We ran r²SCAN on monoclinic LaPt₂Ge₂ in #14 and found that its volume per atom is 19.5 Å3/atom. We ran r²SCAN on CaSnO3 in Pnma and found that its ΔE_f is -2.50 eV per atom. When LuCu2InO4 in P-3m1 is calculated with r²SCAN, the volume per atom is 14.1 Å3/atom. Experimentally, PtSn (P63/mmc) has a density of 13.18 g/cm³ (niggliite, nickeline group). When NiAs-type PtSn in P63/mmc is calculated with GGA-PBE, the mass per unit volume is 12.47 g/cm³, the E_hull (compound itself excluded from the hull) is -91 meV atom⁻¹, the cohesive energy is 4.92 eV per atom and the N(E_F) is 0.38 per eV per atom. When PaCoSi₃H in #107 is calculated with r²SCAN, the net magnetization is 0.00 μ_B/atom. We ran GGA-PBE on the (2 1 1) surface of Th₃Sn in #221 and found that its γ_surf is 1.15 J/m2. In experiments on CuAl2 (I4/mcm), the volume is 14.96 Å³/atom (diffraction). We ran GGA-PBE on θ-CuAl₂ and found that its volume per atom is 14.9 Å3/atom. We ran HSE on BiScO4 in P2/c and found that its calculated E_g^dir is 2.66 eV. We ran r2SCAN+rVV10 on LiWSbO₆ in #149 and found that its mass per unit volume is 7.31 g/cm³, its E_hull (compound itself excluded from the hull) is 67 meV atom⁻¹ and its cohesive energy is 5.36 eV per atom. When ZrGeSb in P4/nmm is calculated with GGA-PBE, the mass per unit volume is 7.39 g/cm³, the E_hull (compound itself excluded from the hull) is -13 meV atom⁻¹, the cohesive energy is 4.81 eV per atom and the N(E_F) is 0.34 per eV per atom. When CdB₂O₄ in #173 is calculated with r²SCAN, the volume per atom is 8.7 Å3/atom. We ran r²SCAN on Ba₂Be₄Al₂O₉ in #190 and found that its self-trapping energy of the hole polaron is 0.83 eV and its hole polaron level depth (ε_pol − E_VBM) is 2.24 eV. We ran VASP (PBE) on the Ge(111) surface with 2/3 ML NC and 1/3 ML N and found that its surface grafting energy is 0.945 eV per site, its ionization potential is 7.78 eV and its electron affinity is 7.78 eV. When Hf₂NbN₃ in #187 is calculated with r²SCAN, the net magnetization is 0.00 μ_B/atom. We ran GGA-PBEsol on PrPt in #63 and found that its mass per unit volume is 11.68 g/cm³ and its N(E_F) is 0.65 per eV per atom. We ran DFT-LDA on MgPdSn in #216 and found that its volume per atom is 19.9 Å3/atom. When YRh₃B₂ in #191 is calculated with r²SCAN, the ΔE_f is -0.77 eV per atom. When the (2 2 1) surface of La₃Sb in #221 is calculated with GGA-PBE, the work function is 2.67 eV. When the (1 0 2) surface of LaPt₂Si₂ in #129 is calculated with r²SCAN, the γ_surf is 1.38 J/m2. When the (310) surface of Hf3SnB in Pm-3m is calculated with r2SCAN+rVV10, the γ_surf is 2.16 J/m2. When ReMn₂Ni₃ in #123 is calculated with GGA-PBE, the net magnetization is 0.00 μ_B/atom. We ran r²SCAN on MnBi₂ in #140 and found that its mass per unit volume is 10.37 g/cm³, its E_hull (compound itself excluded from the hull) is 123 meV atom⁻¹, its cohesive energy is 2.50 eV per atom and its N(E_F) is 0.46 per eV per atom. We ran learned potential, on a structure that it relaxed and DFT didn't on the (1 0 0) surface of rutile (TiO₂) and found that its adsorption energy E_ads of OH (structure optimized and energy computed with a machine-learning interatomic potential) is 2.15 eV. We ran GGA-PBE on IrB in #194 and found that its volume per atom is 10.6 Å3/atom. We ran our DFT code (r2SCAN) on BAs, doped with 10^18.65 cm⁻³ Be, grown at 900 °C with anion share 0.24 and found that its log10 p (cm^-3) is 18.65, its acceptor depth is 0.0464 eV, its decimal logarithm of the solubility in atoms per cubic centimetre is 19.52 and its dopant supersaturation is -0.399 eV. In the lab, LiMgBi (F-43m) shows a band gap of 0.4 eV (antifluorite type). When half-Heusler LiMgBi in #216 is calculated with HSE, the calculated E_g^dir is 0.74 eV. When RbTl(BF₄)₂ in #166 is calculated with r²SCAN, the ΔE_f is -3.03 eV per atom. When MgSiO3 (enstatite, Pbca) is measured, the band gap is 8.8 eV (300 K, normal-incidence specular reflectance). When bridgmanite (MgSiO3) in Pnma is calculated with r²SCAN, the calculated E_g is 6.88 eV. We ran our DFT code (PBEsol) on Si: silicon with 2 Cu and 1 H added, and 1 Si removed, in charge state +1, structure d64868 and found that its energy relative to the starting structure is -0.49 eV. We ran r²SCAN on ScNiAs in #189 and found that its net magnetization is 0.00 μ_B/atom. When NdZn2 (Imma) is measured, the saturation moment per atom is 0.607 μB (KHg2 type). When NdZn₂ in #74 is calculated with r²SCAN (remark: 4f moments left out), the net magnetization is 0.00 μ_B/atom. We ran r²SCAN on Ga₂AlI₅ in #14 and found that its ΔE_f is -0.53 eV per atom.